1. Ag₂F₇NO in P1, triclinic: hybrid DFT (HSE06) theoretical energy gap 3.34 eV
2. Ca₃LaO₄ in R3̄m, rhombohedral: r2SCAN, for the best-conducting or the mean polarisation photon energy for an interband contribution of 1 to the imaginary permittivity (light polarized along the best-conducting direction or polarization-averaged) 1.22 eV, lowest plasmon energy (best-conducting or mean polarization) 1.82 eV
3. Li₂S₉Zr₇ in P6̄m2, hexagonal: DFT (r2SCAN) V/N 17.8 A^3/atom
4. As₂BaO₆ in C2, monoclinic: r2SCAN+rVV10 magnetic moment per atom 0.00 μB/atom
5. In₃La₄ in R3̄, rhombohedral: DFT (r2SCAN) magnetic moment per atom 0.00 μB/atom
6. TlTmTe2 in R-3m: the Hubbard-I limit (on PBEsol, with multiplets scaled to measurement) valency of the f-element ion within the Hubbard-I approximation 3, Hubbard-I charge-transfer energy ΔCT (filled bands → f shell) 2.0 eV
7. AgAuCuTe₆Y₃ in P3, trigonal, temperature: 900, bands: hse06, carriers: holes, doping: 19: AMSET without the carriers' screening of phonons (r2SCAN's bands fitted to HSE06's, with spin-orbit coupling) p-type Seebeck coefficient S (10¹⁹ cm⁻³, 900 K, AMSET) 386 μV/K, AMSET power factor S²σ at optimal hole doping at 900 K 13.8 μW/(cm K²), AMSET best-axis power factor S²σ at optimal hole doping at 900 K 14.4 μW/(cm K²), best-to-worst-axis S²σ ratio at 900 K from AMSET, at the hole concentration that maximises the best-axis S²σ 1.1, p-type zT_max at 900 K for an assumed κ_lat 0.74
8. C₄₀Si₃₉Ti in Pm, monoclinic, gap: HSE06, wavelength: 589, thickness: 500: r2SCAN with independent particles and HSE06's gap polarization-dependent absorption edge shift 0.18 eV, optical absorption coefficient α at 589 nm 0.00 per μm, maximum theoretical power conversion efficiency (PCE) of a solar absorber layer 500 nm thick 1.0 %, high-frequency dielectric constant ε∞ in the independent-particle approximation 6.49, Vd 25.5
9. Na3Li3Lu4O9 in R3m: hybrid DFT (HSE06) heat of formation -2.69 eV atom⁻¹
10. AgF₁₂Ni₄ in Pnnn, orthorhombic: DFT (r2SCAN) theoretical energy gap 0.31 eV
11. lanthanum orthoniobate (LaNbO₄) in Cmc2₁, orthorhombic: DFT (r2SCAN) magnetic moment per atom 0.00 μB/atom
12. ordered Hg₀.₅Zn₀.₅Se in I4̄2d, tetragonal: perturbation theory (r2SCAN) ion-clamped dielectric constant passed to AMSET 9.1
13. Be₄MgS₅ in P2₁, monoclinic: r2SCAN+rVV10 bulk modulus 89 GPa
14. NaNbO₂ in P6̄m2, hexagonal: hybrid DFT (HSE06) theoretical smallest valence-to-conduction band separation at the same k-point 2.40 eV, theoretical band gap with SOC 2.12 eV
15. Ga₄P₄SZn in R3m, rhombohedral: r2SCAN+rVV10 heat of formation -0.58 eV atom⁻¹
16. zirconium(IV) selenide (ZrSe₂) in Fd3̄m, cubic: r2SCAN+rVV10 minimum directional electron effective mass 0.28 m_e, heaviest principal electron mass 0.28 m_e, energy separation to the next conduction band at the CBM 0.00 eV, minimum energy separation to the next conduction band for states near the CBM 0.00 eV, magnitude of the exchange splitting of the conduction band edge 0.00 eV, hole effective mass in the lightest direction 0.52 m_e
17. α-IrV in Cmmm, orthorhombic, (100) facet: DFT (r2SCAN) surface energy per unit area 2.98 J/m^2
18. Ba₂PdRb₆ in P3̄m1, trigonal: r2SCAN+rVV10 Drude plasma frequency for E ∥ a 3.45 eV, plasma frequency ωp along b 3.45 eV, ωp,c 2.53 eV, intraband plasma frequency maximised over crystal directions 3.45 eV
19. AlCu₃Ga₃ in P3̄m1, trigonal: DFT (r2SCAN) minimum over directions of the r2SCAN phonon-limited resistivity ρ at 300 K 7.92 μΩ·cm, ratio of the largest to the smallest principal resistivity calculated with r2SCAN 1.69, ρph(77 K) from Ziman's formula with r2SCAN 1.52 μΩ·cm, temperature coefficient of the phonon-limited resistivity at 300 K in r2SCAN 0.360 % per K, τ_Drude (300 K, r2SCAN) 11.3 fs, unscreened plasma frequency ωp from the r²SCAN functional 6.88 eV
20. AcAs in Fm3̄m, cubic, temperature: 900, bands: hse06, carriers: electrons, doping: 19: phonons at Γ and the response to a field (r2SCAN) static dielectric constant used in AMSET 39.4, effective polar phonon energy 22 meV
21. ordered Ga₀.₅Al₁.₅Se₃ in P1, triclinic: DFT (r2SCAN) shear modulus G 23 GPa, Young modulus 56 GPa
22. CoCsHoSe₃ in Cmcm, orthorhombic: PBEsol+U frequency of the highest optical mode at q = 0 neglecting LO–TO splitting 249 cm⁻¹, position of the strongest IR band 130 cm⁻¹, strongest IR peak intensity normalized to the sum of all IR intensities 29 %, band strength A of the most intense infrared absorption 284 km/mol per formula unit, total integrated infrared absorption intensity per unit volume 5.71 km/mol per Å³
23. Ag₄La₄Te₉Tl₂ in C2/m, monoclinic: DFT (r2SCAN) heat of formation -1.11 eV atom⁻¹
24. YRe2AlC in Cmcm: DFT (r2SCAN) shear modulus G 66 GPa, Young modulus 177 GPa